Computed values

LDA predicts that Sn2ZrTiO6 (R3m) has a calculated widest band gap in the vicinity of the Fermi level of 2.147 eV and a calculated energy separation between the highest filled and lowest empty states of 2.147 eV. PBEsol predicts that S at the N position (S$_{\mathrm{N}}$) in orthorhombic B$_{3}$P$_{2}$N (Cmc2$_{1}$) (1 in 8) has a calculated widest band gap in the vicinity of the Fermi level of 1.416 eV and a calculated energy separation between the highest filled and lowest empty states of 0.000 eV. HSE06 gives a neutral missing As atom (v$_{\mathrm{As}}$) in tetragonal In$_{2}$PAs (P$\bar{4}$m2) (32-atom cell) (remark: doubtful: the step to a band edge, which was taken from another method's bands, may not hold here) a calculated widest band gap in the vicinity of the Fermi level of 0.305 eV and a calculated energy separation between the highest filled and lowest empty states of 0.000 eV. revPBE+D3(BJ) gives orthorhombic Cd$_{2}$Mg$_{2}$Se$_{3}$Te (Pmm2) a calculated widest band gap in the vicinity of the Fermi level of 1.172 eV and a calculated energy separation between the highest filled and lowest empty states of 1.172 eV. As measured, Mg0.5Zn0.5O (alloy) has a band gap of 4.5 eV (film, metastable solid solution). HSEsol gives a neutral missing Zn atom (v$_{\mathrm{Zn}}$) (site 2 of 2) in trigonal ZnMgO$_{2}$ (P3m1) (32-atom cell) a calculated widest band gap in the vicinity of the Fermi level of 2.356 eV, a calculated energy separation between the highest filled and lowest empty states of 0.384 eV, a net μ$_{spin}$ per cell of 2 μ_B and a maximum site-projected spin moment of 0.474 μ_B. When SnBaP2O8 (C2/m) is measured, the optical gap is 3.65 eV (UV absorption edge, UV-Vis absorption). r2SCAN gives alpha-SnBaP$_{2}$O$_{8}$ a calculated widest band gap in the vicinity of the Fermi level of 4.800 eV and a calculated energy separation between the highest filled and lowest empty states of 4.800 eV. HSE06@PBE gives orthorhombic Ga$_{2}$OSTe (Imm2) a calculated widest band gap in the vicinity of the Fermi level of 2.405 eV and a calculated energy separation between the highest filled and lowest empty states of 2.405 eV. HSE06 predicts that half-Heusler SnAuSc (F$\bar{4}$3m) has a calculated widest band gap in the vicinity of the Fermi level of 0.347 eV and a calculated energy separation between the highest filled and lowest empty states of 0.347 eV. rev-vdW-DF2 gives As at the Si position (As$_{\mathrm{Si}}$) (site 1 of 5) in monoclinic Ge$_{3}$Si$_{5}$ (Pm) (1 in 20) a calculated widest band gap in the vicinity of the Fermi level of 0.501 eV and a calculated energy separation between the highest filled and lowest empty states of 0.000 eV. In the lab, undoped SnS (orthorhombic (GeS-type, Pnma)) shows a band gap of 1.09 eV (single crystal, 300 K, optical absorption). r2SCAN+rVV10 predicts that a neutral Li interstitial in α-SnS (Pnma) (32-atom cell) has a calculated widest band gap in the vicinity of the Fermi level of 0.885 eV and a calculated energy separation between the highest filled and lowest empty states of 0.000 eV. PBEsol+D3(BJ) gives Mg3ZnO4 (R-3m) a calculated widest band gap in the vicinity of the Fermi level of 3.551 eV and a calculated energy separation between the highest filled and lowest empty states of 3.551 eV. HSEsol gives N-melilite La$_{2}$Si$_{3}$N$_{4}$O$_{3}$ a calculated widest band gap in the vicinity of the Fermi level of 4.035 eV and a calculated energy separation between the highest filled and lowest empty states of 4.035 eV.